PET-OMAD-S (machine-learned potential) gives Rb2HCl [#123] a volume per atom of 32.3 Å^3/atom. LC-ωPBE predicts that rhombohedral bismuth ferrite (under +5.4% shear between [0001] and [11-20]) has a net spin moment of 0.00 μB/atom. Measurements on BiFeO3 (perovskite) find a saturation moment per atom of 0.01 μB (in a saturating field, 5 K, weak ferromagnetism of canted antiferromagnet, epitaxial film, SQUID magnetometry). PBEsol+SOC gives Ga2Fe2Se5 [#164] (remark: not the ground state) a density of states N(E) averaged over approximately EF ± 0.2 eV of 0.991 states/eV per atom, a largest on-site spin moment of 3.189 μ_B and a max. abs. orbital moment on a single atom of 0.154 μ_B. DFT (r2SCAN) gives TiHfSi4C6 [#8] an onset energy of strong light absorption (abs. coeff. 10/μm) of 2.666 eV, a reflectance at 589 nm of 32.13 %, a RI at 589 nm of 3.615, an extinction coefficient κ (λ = 589 nm) of 0.081, a RI at 193 nm of 2.126 and an extinction coefficient κ (λ = 193 nm) of 1.664. DFT-PBEsol gives magnesium oxide (MgO) [#221] (pressurized to 4 GPa) a volume per atom of 8.9 Å^3/atom. In experiments on MgO (Fm-3m) at ambient pressure, the volume is 9.34 Å³/atom (300 K, diffraction). SCC-DFTB (tight binding) predicts that carbon (C) [#12] (uniaxial strain ε = -0.5% along [100]) has a calculated bandgap of 6.78 eV. In experiments on unstrained C (diamond, Fd-3m), the band gap is 5.45 eV (298 K). evGW0@r2SCAN predicts that In3LaY4O12 [#2] has a calculated minimum direct band gap of 4.807 eV. hybrid DFT (HSE06) gives scheelite-type BaWO4 [I41/a] (+1% biaxial strain in the (100) plane) a lattice parameter c of 12.84 angstrom, a crystal density of 6.220 g/cc, a mean nearest-neighbor separation of 1.947 angstrom, a minimum first-shell distance around O of 1.783 angstrom, a longest O–neighbour distance in the first coordination sphere of 1.785 angstrom and a strain perpendicular to the (100) plane of -1.021 %. When unstrained BaWO4 (tetragonal, I41/a) is measured, a = 5.65, c = 12.725 Å and the density is 6.4 g/cm³. OFR2 gives InSb2Se4 [#12] (C2/m ordering, 47% unlike pairs) a density of states N(E) averaged over approximately EF ± 0.4 eV of 0.319 states/eV per atom. EAM (force field) predicts that TiPd [P4/nmm] has a volume per atom of 16.7 Å^3/atom. In the lab, TiPd (Pm-3m) shows a volume of 16.08 Å³/atom (diffraction). MACE-MPA-0 (machine-learned potential) gives Zn2Pt5Nb [#139] (-3% biaxial strain parallel to (001)) a volume per atom of 15.0 Å^3/atom. B1WC gives ZnBa3Se4 [#167] an onset energy of strong light absorption (abs. coeff. 10/μm) of 3.525 eV, a reflectance at 589 nm of 16.45 %, a RI at 589 nm of 2.365, an extinction coefficient κ (λ = 589 nm) of 0.000, a RI at 193 nm of 2.413 and an extinction coefficient κ (λ = 193 nm) of 1.846. SevenNet-l3i5 (machine-learned potential) predicts that TaNbSi3C5 [#156] has a bulk modulus of 193 GPa. DFT (LDA) predicts that In4AgTa5 [#123] has a density of states N(E) averaged over approximately EF ± 0.2 eV of 0.594 states/eV per atom. DFT-PBEsol gives ordered Ge1.5Si1.5C [#25] a density of states N(E) averaged over approximately EF ± 0.2 eV of 0.071 states/eV per atom. hybrid DFT (HSE06) predicts that nickel molybdate (NiMoO4) [#63] (udud magnetic order) has a largest on-site spin moment of 1.707 μ_B and a relative energy E_rel (ferromagnetic start = 0) of -6.500 meV per Ni atom. In experiments on NiMoO4 (C2/m), the ordered moment is 1.45 μB (for Ni, 1.5 K, neutron powder diffraction). optB88-vdW gives Hf3Co8Au [R3m] a net spin moment of 0.49 μB/atom. OFR2 predicts that PtCdBa [#129] (-1.2% biaxial strain parallel to (001)) has a density of states N(E) averaged over approximately EF ± 0.2 eV of 0.318 states/eV per atom. r2SCAN+D3(BJ) gives Ge4SSe6Te [#156] (at the lattice parameters of Pt4SSe6Te) a mean nearest-neighbor separation of 2.593 angstrom and an average distance from the Ge site to its 6 nearest neighbors of 2.602 angstrom. OFR2 gives W5Si3 [I4/mcm] (at 3 GPa) a density of states N(E) averaged over approximately EF ± 0.4 eV of 0.558 states/eV per atom. hybrid DFT (HSE06) gives Ag2ZnSiTe4 [I-4] (on the lattice of Na2ZnSiTe4) (remark: doubtful: it relaxed to a cell whose proportions differ from the given one's by over 8%) a calculated bandgap of 1.10 eV. DFT-PBEsol predicts that CsLiZnTe2 [I-4m2] has a static dielectric constant of 11.0. r2SCAN+rVV10 gives Mo3ReSe4Te4 [Pm] (+1% uniaxial strain along [010], other dimensions held) a mean nearest-neighbor separation of 2.596 angstrom, a minimum first-shell distance around Te of 2.711 angstrom and a longest Te–neighbour distance in the first coordination sphere of 2.760 angstrom. HSE12 gives Fe6IrAl [R-3m] a net spin moment of 2.36 μB/atom.